Simulation summary

Task: estimate the DFT (PBEsol) result for delafossite CuAlO2 [R-3m, No. 166].
Answer: cell parameter a 2.851 Å, lattice parameter c 16.93 Å, mass density 5.124 g/cc, ⟨dNN⟩ 1.869 Å, d_min(Al–first shell) 1.908 Å and maximum first-shell bond length around aluminum 1.908 Å
In experiments on CuAlO2 (R-3m), a = 2.86, c = 16.94 Å (3-layer polytype, powder) and the density is 5.104 g/cm³ (rhombohedral, X-ray).

Task: estimate the DFT (PBEsol) result for ordered LiGa0.5Al0.5O2 [Pc, No. 7] (biaxially strained by +3% in the (001) plane).
Answer: cell parameter a 5.103 Å, b-axis length 6.520 Å, lattice parameter c 5.228 Å, mass density 3.333 g/cc, ⟨dNN⟩ 1.857 Å and d_min(O–first shell) 1.776 Å

Q: What does DFT (r2SCAN) give for PbHfO3 [Amm2, No. 38] (biaxially strained by -1.2% in the (100) plane)?
A: The cell parameter a is 4.140 Å, the b-axis length is 5.758 Å, the lattice parameter c is 5.854 Å, the mass density is 10.32 g/cc, the ⟨dNN⟩ is 2.098 Å and the d_min(O–first shell) is 2.001 Å.

Q: What does DFT (PBE) give for CoNiSn2 [Pmm2, No. 25] ([100] axis strained uniaxially by -1.2%)?
A: The cell parameter a is 3.380 Å, the b-axis length is 3.738 Å, the lattice parameter c is 5.299 Å, the mass density is 8.808 g/cc, the ⟨dNN⟩ is 2.555 Å and the d_min(Co–first shell) is 2.557 Å.

Task: estimate the DFT (PBEsol) result for SnWO5 [Amm2, No. 38].
Answer: cell parameter a 3.809 Å, b-axis length 3.793 Å, lattice parameter c 13.55 Å, mass density 6.491 g/cc and ⟨dNN⟩ 1.897 Å

Q: What does DFT (LDA) give for a two-dimensional (2D) nanosheet of SnS?
A: The cell parameter a is 4.001 Å, the b-axis length is 4.028 Å, the ⟨dNN⟩ is 2.539 Å, the thickness between the outermost atoms is 2.861 Å, the d_min(S–first shell) is 2.539 Å and the maximum first-shell bond length around sulfur is 2.774 Å.

Q: What does DFT (PBEsol) give for a two-dimensional (2D) nanosheet of ordered W0.5Mo0.5Te2?
A: The cell parameter a is 3.423 Å, the b-axis length is 6.262 Å, the ⟨dNN⟩ is 2.724 Å and the thickness between the outermost atoms is 4.138 Å.

Task: estimate the DFT (PBEsol) result for B3PSb2 [P3m1, No. 156] (biaxially strained by +1% in the (0001) plane).
Answer: cell parameter a 3.580 Å, lattice parameter c 8.675 Å, mass density 5.293 g/cc, ⟨dNN⟩ 2.112 Å, d_min(B–first shell) 1.935 Å and maximum first-shell bond length around boron 2.283 Å

Q: What does DFT (PBEsol) give for ordered Ta0.5Nb0.5Co3 [P-6m2, No. 187] (biaxially strained by -1.2% in the (0001) plane)?
A: The cell parameter a is 5.047 Å, the lattice parameter c is 4.136 Å, the mass density is 11.42 g/cc, the ⟨dNN⟩ is 2.433 Å, the d_min(Nb–first shell) is 2.525 Å and the maximum first-shell bond length around niobium is 2.569 Å.

Task: estimate the PBE+D3(BJ) result for Mo3ReS8 [P-6m2] (at 6 GPa).
Answer: cell parameter a 3.091 Å, lattice parameter c 22.91 Å, mass density 6.397 g/cc, ⟨dNN⟩ 2.381 Å, d_min(S–first shell) 2.379 Å and maximum first-shell bond length around sulfur 2.385 Å

Task: estimate the DFT (PBEsol) result for Mg4CdZnO6 [P-3m1, No. 164] ([11-20] axis strained uniaxially by -2%).
Answer: cell parameter a 3.037 Å, lattice parameter c 15.09 Å, mass density 5.180 g/cc, ⟨dNN⟩ 2.114 Å, d_min(O–first shell) 2.082 Å and maximum first-shell bond length around oxygen 2.329 Å

Task: estimate the DFT (PBE) result for Ta4Nb3C7 [R-3m, No. 166] (biaxially strained by -1% in the (0001) plane).
Answer: cell parameter a 3.136 Å, lattice parameter c 54.70 Å, mass density 11.62 g/cc, ⟨dNN⟩ 2.224 Å, d_min(Nb–first shell) 2.229 Å and maximum first-shell bond length around niobium 2.242 Å